## MgZn3O4 (space group Pmm2), -3% biaxial strain in the (001) plane, other dimensions held
HSE06@PBE results
calculated electronic band gap: 3.17 eV
expt.: MgZn3O4 (alloy, P63mc): band gap 3.83 eV (film, optical absorption)